Computed values

HfZr2O6 (P4_2/nmc, No. 137) by r2SCAN -> ε_∞ (r2SCAN) 4.96
wolframite-type NiMoO4 by r2SCAN+U -> largest atom-resolved magnetic moment 1.69 μB, spontaneous magnetization 0.00 T, E(lowest non-FM order) − E(FM) -10 meV per magnetic atom [lab value: NiMoO4 (C2/m): ordered moment = 1.62 μB (for Ni, 1.5 K, neutron powder diffraction)]
Cs6AuBiF (F-43m, No. 216) by r2SCAN -> E_f -0.87 eV/atom
Fe3Co2 (R-3m, No. 166) by r2SCAN -> calculated band gap 0.00 eV
Na2AlBO4 (Pc, No. 7) by HSE06 -> calculated smallest direct band-gap energy E_g,dir 6.30 eV
TiMnBe (Imma, No. 74), double counting: fixed, kelvin: 600 by PBEsol+DMFT at 600 K with a fixed double counting -> relative DMFT spectral weight of the magnetic ions at the poorer gap edge (taken as 0 for no gap or a gap set by a wide band) 0.0 %
EuCo5P3 (Cmcm) by PBE -> density 7.65 g/cc, atomisation energy per atom 4.91 eV/atom, DOS at E_F 0.93 per eV per atom
tetragonal LiMn2O4 by r2SCAN+U -> E_f -2.04 eV/atom [lab value: LiMn2O4 (Fd-3m): formation enthalpy = -1381 kJ/mol (298 K)]